| Compound | Space group | Case | Method | Remark | Result | measured |
|---|---|---|---|---|---|---|
| NaLiTaNbO₆ | R3 | neutral interstitial lithium, 40 atoms per supercell, pure elements as reference | DFT (PBEsol) | doubtful: it includes the strain energy of another functional's geometry | formation energy -0.66 eV | - |
| HfSiO₄ (110) surface | I4₁/amd | thickness t = 7.0 Å | DFT (PBEsol) | - | electron affinity 3.56 eV | - |
| cubic BaSnO3 | Pm-3m | - | DFT (PBE) | - | calculated maximum bandgap in the neighbourhood of the Fermi energy 0.527 eV; calculated electronic gap between occupied and empty levels 0.527 eV | band gap 3.17 eV (cubic perovskite, single crystal, 5 K, optical absorption) |
| TaWTe₄ | P6̄m2 | neutral interstitial tungsten, cell size N_atoms = 24 | r2SCAN+rVV10 | - | N(E) within ~0.4 eV of E_F 0.469 states/eV per atom | - |
| Pt₅HgP | P4/mmm | iron-on-platinum substitution (12-fold site), 1 out of 20 | DFT (r2SCAN) | - | substitution energy 0.31 eV | - |
| BiSbO₄ (010) surface | Cmmm | thickness t = 14.9 Å | DFT (PBE) | - | surface formation energy 0.26 J m-2 | - |
| ordered Mg₀.₄Cd₀.₆Te | Cm | gallium-on-cadmium substitution (site 2 of 3), 1 out of 9 | DFT (PBEsol) | - | a-axis length 7.947 Å; lattice parameter b 4.587 Å; lattice constant c 18.78 Å; avg. dopant–NN distance (4 neighbors) 2.762 Å; atomic volume change ΔΩ/Ω_0 0.017 % | - |
| InAlAsP (112̄0) surface | P3m1 | thickness t = 8.2 Å | DFT (r2SCAN) | - | average nearest-neighbour interatomic distance 2.409 Å; film thickness (nucleus to nucleus) 6.624 Å; shortest nearest-neighbor distance 2.302 Å | - |